Calculated properties

We ran DFT-HSE06 on tetragonal Mn2B (I4/mcm, No. 140) (+1% isotropic strain within the (100) plane) and found that its calculated Eg is 0.0 eV. When unstrained Mn2B (phase not stated) is measured, the band gap is 0 eV (a metal, no gap).
We ran PBEsol+DMFT on L12-ordered Ni3Co (+1.6% isotropic strain within the (001) plane) and found that its calculated Eg is 0.0 eV.
We ran DFT-HSE06 on trigonal Zn2CdS2Se (P3m1, No. 156) (remark: doubtful) and found that its calculated Eg is 0.3 eV.
When monoclinic YSeO3F (P21/m, No. 11) is calculated with r2SCAN+D3(BJ)-ATM, the calculated Eg is 4.4 eV.
When monoclinic In4AlSb3P2 (Cm, No. 8) (+1% isotropic strain within the (001) plane) is calculated with TASK, the calculated Eg is 0.9 eV.
When orthorhombic Mg2Cd2ZnTe5 (Imm2, No. 44) is calculated with DFT-HSE06, the calculated Eg is 2.2 eV.
We ran DFT-PBEsol on cubic MnGa4 (Im-3m, No. 229) (-1% isotropic strain within the (111) plane) and found that its calculated Eg is 0.0 eV. Experimentally, unstrained MnGa4 (Im-3m) has a band gap of 0 eV (a metal, no gap).
We ran DFT-PBEsol on In2Ga3As4Sb (R3m) (-2% biaxial strain in the (0001) plane) and found that its calculated Eg is 0.0 eV.
When tetragonal CaAg2Sn (P4/mmm, No. 123) is calculated with DFT-r2SCAN, the calculated Eg is 0.0 eV.
We ran DFT-HSE06 on MoSiB4 (P6/mmm) and found that its calculated Eg is 0.0 eV.
We ran HSE12 on epsilon-TiO and found that its calculated Eg is 0.0 eV.
When cubic CsAu (Fm-3m, No. 225) is calculated with DFT-HSE06, the calculated Eg is 2.6 eV. When CsAu (CsCl type, Pm-3m) is measured, the optical gap is 2.6 eV (298 K).
We ran CAM-B3LYP on rhombohedral SnZrI6 (R-3, No. 148) and found that its calculated Eg is 4.3 eV.
We ran HISS on La2Al2SeS3 (Pm) and found that its calculated Eg is 1.9 eV.
We ran PBE0-1/3 on zincblende SiGe (F-43m, No. 216) (under an applied pressure of 3 GPa) and found that its calculated Eg is 2.2 eV. Experimentally, Si0.5Ge0.5 (alloy, amorphous) has an optical gap of 1.45 eV (film, hydrogenated a-Si,Ge:H, about 50 at.% Ge, glow discharge, Tauc plot).
We ran DFT-r2SCAN on fluorite-type PtSn2 (+1% isotropic strain within the (111) plane) and found that its calculated Eg is 0.0 eV.
We ran DFT-HSE06 on monoclinic Cu2CdSiSTe2Se (Cm, No. 8) and found that its calculated Eg is 1.3 eV.
We ran DFT-HSE06 on cubic Rb2PoCl6 (Fm-3m, No. 225) and found that its calculated Eg is 4.0 eV.
When orthorhombic InGa4P3As2 (Imm2, No. 44) is calculated with DD-RSH-CAM, the calculated Eg is 1.8 eV.
We ran DFT-HSE06 on half-Heusler ScAuSn (F-43m) and found that its calculated Eg is 0.3 eV.
We ran LDA+SOC on Y2AuPd (Fm-3m) (on the lattice of Y2RhPd) and found that its calculated Eg is 0.0 eV.
When orthorhombic BaS2 (Immm, No. 71) is calculated with DFT-HSE06, the calculated Eg is 2.1 eV. Experiment gives BaS2 (C2/c) a band gap of 2.72 eV (nanostructure, diffuse reflectance).
When Ag3Al (Pmm2) (on the lattice of Ag3In) is calculated with DFT-HSE06, the calculated Eg is 0.0 eV.
When CdGa2Se4 (P-42m) is calculated with DD-r2SCANH, the calculated Eg is 2.3 eV. Experimentally, CdGa2Se4 (I-4) has a band gap of 2.43 eV (single crystal, photoelectric measurements).
We ran DFT-HSE06 on In4GaAs5 (R3m) and found that its calculated Eg is 0.3 eV. Measurements on Ga0.2In0.8As (alloy, F-43m) find a band gap of 0.51 eV (film, 300 K, direct; epitaxial single crystal on (100) GaAs, n = 1e17-1e18 cm-3, electroreflectance).
When monoclinic Cu2SiSe3 (Cc, No. 9) is calculated with DFT-HSE06, the calculated Eg is 1.5 eV.
When monoclinic CsHS (P21/m, No. 11) (keeping the RbHS lattice) is calculated with DFT-HSE06, the calculated Eg is 4.3 eV.
When orthorhombic BaCaSnO4 (Cmcm, No. 63) (keeping the BaSrSnO4 lattice) is calculated with DFT-r2SCAN, the calculated Eg is 3.1 eV.
We ran DFT-HSE06 on triclinic CuGeF6 (P-1, No. 2) and found that its calculated Eg is 4.5 eV.
When Ta2NbB6 (P6/mmm) is calculated with DFT-HSE06, the calculated Eg is 0.0 eV.
When Al3PSb2 (P3m1) (at 1.5 GPa) is calculated with DFT-r2SCAN, the calculated Eg is 0.8 eV.
We ran PBEsol+D3(BJ) on chalcopyrite ZnGeP2 (I-42d) (+1.12% shear strain between [100] and [001]) and found that its calculated Eg is 1.1 eV. Experimentally, unstrained ZnGeP2 (I-42d) has a band gap of 2.05 eV (experimental pseudodirect gap quoted from Landolt-Börnstein).